First-principles data

With hybrid DFT (HSE06), we obtain for Au on the Pt site in TiIrPt<sub>2</sub> (P4/mmm, tetragonal) (1/16 substitution) an average DOS within approximately ±0.4 eV of the Fermi level of 0.394 states/eV per atom.
With r2SCAN+D3(BJ)-ATM, we obtain for the (001) surface of YWN2 (Pnma) (5.2 Å film) a vacuum work function of 4.33 eV.
With HSE12s, we obtain for the (11-20) surface of Hg2ZnTe3 (P3m1) (9.0 Å film) a calculated E<sub>g</sub> of 1.66 eV.
With DFT (PBEsol), we obtain for In on the Pd site in palladium diselenide (Pbca, orthorhombic) (1/8 substitution) a calculated energy gap between occupied and unoccupied states of 0.000 eV.
Calculations on a (101)-oriented BaCaPb surface (P4/nmm, tetragonal) (8.9 Å thick film) with DFT (PBEsol) yield an E<sub>vac</sub> − E<sub>CBM</sub> of 3.57 eV.
With DFT (PBEsol), we obtain for RbClF (I4/mmm, tetragonal) a compression modulus of 22 GPa.
Calculations on Au substituting for Pt in PtAl5 (I4/mcm) (1 in 4) with MACE-MPA-0 (machine-learned potential) yield a ΔE<sub>sub</sub> of 2.11 eV.
Calculations on a neutral Sn monovacancy (site 1 of 2) in Cd<sub>3</sub>ZnSn<sub>2</sub>O<sub>8</sub> (Pm, monoclinic) (relative to the pure elements, supercell of 28 atoms) with DFT (PBEsol) yield an E<sub>form</sub> of 10.60 eV.
Calculations on K on the Mo site in vanadyl molybdate (P4/n, tetragonal) (1/4 substitution) with DFT (PBEsol) yield a spin polarization around the Fermi energy of -24.73 % and a maximum atom-resolved spin moment of 0.096 μB.
With hybrid DFT (HSE06), we obtain for CdHgZn<sub>2</sub>Te<sub>4</sub> (I-4, tetragonal) a calculated E<sub>g</sub> of 1.33 eV.
Calculations on Sc substituting for Zr (next to 2 N and 2 Ru) in Zr4RuN2 (Cmcm) (1 in 16) with DFT (r2SCAN) yield an average DOS within approximately ±0.4 eV of the Fermi level of 0.455 states/eV per atom.
With DFT (PBEsol), we obtain for a monoclinic RuTiZr2N4(010) slab (No. 11) (8.0 Å film) a vacuum work function of 3.41 eV.
Calculations on a neutral Y interstitial in Y3AlO6 (R-3) (40-atom cell, from the pure elements) with DFT (r2SCAN) yield an E<sub>form</sub> of 5.46 eV.
With r2SCAN+D3(BJ), we obtain for Br on the I site (site 2 of 3) in ZrI<sub>2</sub>Cl (Amm2, orthorhombic) (1/16 substitution) a unit cell dimension a of 6.390 Å, a lattice constant b of 12.38 Å, a c lattice constant of 7.309 Å, an average distance from the dopant site to its 2 nearest neighbors of 2.730 Å and a relative change in volume per atom of -0.245 %.
Calculations on a sheet of PdSeO3 (C2/m) (3 layers) with optB88-vdW yield a calculated E<sub>g</sub> of 0.42 eV. Experimentally, PdSeO3 (P21/m) has an optical gap of 2.71 eV (nanostructure, 2 layers, UV-vis absorption).
Calculations on a neutral Si vacancy in La3RhIn3Si2 (P31m) (27-atom cell) with r2SCAN+SOC yield an average DOS within approximately ±0.4 eV of the Fermi level of 0.480 states/eV per atom.
With DFT (PBEsol), we obtain for a (100)-oriented Ag<sub>2</sub>AuVS<sub>4</sub> surface (I-42m, tetragonal) (5.5 Å thick film) an E<sub>vac</sub> − E<sub>CBM</sub> of 4.97 eV.
Calculations on Ga substituting for Zn (site 1 of 2) in MgZn4O5 (Immm) (1 in 20) with hybrid DFT (HSE06) yield a calculated widest DOS gap near the Fermi level E<sub>F</sub> of 2.798 eV and a calculated energy gap between occupied and unoccupied states of 0.000 eV. When Mg0.2Zn0.8O (wurtzite, P63mc) is measured, the band gap is 3.58 eV (film, 300 K, UV-Vis transmittance and reflectance).
Calculations on a (010) film of MgSiPAs (about 8 Å thick ({110} on the underlying tetragonal axes), with Sb for the outermost As) with HSE12 yield a calculated E<sub>g</sub> of 1.62 eV.
With DFT (r2SCAN), we obtain for a neutral Si monovacancy (10-fold site) in Ti<sub>2</sub>TaSi<sub>6</sub> (C222, orthorhombic) (36-site supercell) a mean radial displacement of the defect's first coordination shell (positive outward) of 0.004 Å and a largest atomic shift in the host crystal of 0.108 Å.
Calculations on CaScSe<sub>2</sub> (P4/mmm, tetragonal) with OFR2 yield an average DOS within approximately ±0.2 eV of the Fermi level of 0.439 states/eV per atom and an average Fermi velocity of 5.358 10⁵ m/s.
With hybrid DFT (HSE06), we obtain for a (11-20)-oriented Cd<sub>2</sub>Zn<sub>3</sub>S<sub>2</sub>Te<sub>3</sub> surface (R3m, rhombohedral) (6.3 Å thick film) a calculated E<sub>g</sub> of 2.51 eV.
With DFT (r2SCAN), we obtain for a (111)-oriented CoPt<sub>3</sub> surface (Pm-3m, cubic) (6.6 Å thick film) an avg. NN distance r<sub>NN</sub> of 2.693 Å, a separation of the film's two opposite outermost atomic planes of 4.427 Å and a minimum interatomic distance of 2.681 Å.
With PET-MAD-S 1.6 (machine-learned potential), we obtain for AgCuIn<sub>2</sub>Te<sub>4</sub> (I-42m, tetragonal) a Hill shear modulus of 15.69 GPa, a Hill Young's modulus E<sub>H</sub> of 42.05 GPa, a C11 of 55.96 GPa, a C12 of 38.78 GPa, a C13 of 37.54 GPa and a C33 of 55.38 GPa.